hexagonal boron nitride (+2.4% isotropic strain within the (0001) plane) was studied in r²SCAN+rVV10 (remark: without LO-TO splitting), where its highest zone-center phonon equals 1233 cm-1. In experiments on unstrained BN (hexagonal, AA' stacking, P63/mmc), the highest zone-centre phonon is 1367 cm⁻¹ (infrared spectroscopy).

Within r²SCAN, Li3H3P2 (space group Pm) is found to have a mean distance from the P site to its first shell of neighbours of 1.426 Å.

Within LDA, AgCuB2S2Se2 (space group C2) (-0.8% isotropic strain within the (010) plane) is found to have a volume of 15.7 Å³/atom.

PdNi2Al (space group P4/mmm) (at 7.5 GPa) was studied in LDA (VWN), where its theoretical band gap equals 0.00 eV.

La2SmO4Br (space group P4/mmm) was studied in HSE, where its density of states within about 0.2 eV of the Fermi level equals 0.350 states/eV per atom, its spin polarisation near the Fermi level equals 100 % and its largest spin moment on one atom equals 4.991 μB.

Zn5Pt (space group P2/m) was studied in r²SCAN, where its lattice constant a equals 3.862 Å, its lattice constant b equals 3.716 Å, its lattice constant c equals 6.149 Å, its density equals 10.35 g/cm³, its mean distance to the nearest neighbour equals 2.676 Å and its mean distance from Pt to its 12 nearest neighbours equals 2.705 Å.

Within GGA-PBEsol, SnSc2Te (space group C2/m) (remark: doubtful: it relaxed to a cell whose proportions differ from the given one's by over 8%) is found to have a volume of 24.6 Å³/atom.

Ba2PbSnSe3S (space group Pm) was studied in GGA-PBEsol, where its density equals 5.886 g/cm³, its mean distance to the nearest neighbour equals 2.999 Å, its lattice constant a equals 7.647 Å, its lattice constant b equals 4.409 Å, its lattice constant c equals 7.725 Å and its β of the conventional cell equals 109.6 °.

Lu4S4TeSe (space group C2/m) was studied in HSE, where its theoretical band gap equals 2.60 eV.

Be2Mg2Se3Te (space group R3m) (+2% uniaxial strain along [1-100], other dimensions held) was studied in GGA-PBEsol, where its lowest optical phonon at the zone centre (negative if imaginary) equals 24.20 cm⁻¹.

Cs2K3NaH4F2 (space group C2) was studied in GGA-PBEsol, where its lowest optical phonon at the zone centre (negative if imaginary) equals -53.67 cm⁻¹, its mean electronic relative permittivity equals 2.709 and its long-wavelength refractive index (mean over directions) equals 1.646.

Within r²SCAN, Ta4SbC2As (space group P-6m2) is found to have a volume of 15.0 Å³/atom.